Computed values

zincblende gallium monophosphide (F-43m), (110) facet, slab thickness = 9.6 Å by revPBE → electron affinity 4.16 eV [expt.: electron affinity 3.74 eV ((110) face, photoemission ionisation energy less the band gap)]
A15 triniobium aluminide (Pm-3n), point defect Zn_Al, 12.5% Zn-doped by PBEsol → lattice constant a 5.135 Å, mean distance from the doped site to its 12 nearest neighbours 2.876 Å, change in volume per atom -0.221 %
RhIrO4 (Cmmm), (100) facet, slab thickness = 12.8 Å by MACE-MPA-0 (machine-learned potential) → surface energy 1.28 J/m²
AgCrS2 (silver chromium disulfide) (R3m), neutral point defect V_Ag, supercell size: 28 atoms by rev-vdW-DF2 → net spin moment of the cell 20 μB, largest spin moment on one atom 2.817 μB
AlB3P4 (P-43m) by PBEsol → volume 13.7 Å³ per atom
Au3Ag3Sn2 (Amm2), Ni substituting for Au (site 2 of 2), 1 in 12 by PBE (remark: doubtful) → substitution energy 0.35 eV
TiZnTe4 (P2/m), neutral point defect V_Te (4-fold site), 24-atom simulation cell, with respect to the elemental phases by r2SCAN (remark: doubtful: it includes the strain energy of another functional's geometry) → defect formation energy 1.00 eV
ZnAl2O4 (zinc aluminate) (Cmcm) by PBEsol → lattice constant a 2.785 Å, lattice constant b 9.206 Å, lattice constant c 9.493 Å, density 5.003 g/cm³, mean distance to the nearest neighbour 1.911 Å, mean distance from Zn to its 6 nearest neighbours 2.161 Å [expt.: ZnAl2O4 (gahnite, Fd-3m): density 4.62 g/cm³ (298 K, specific gravity)]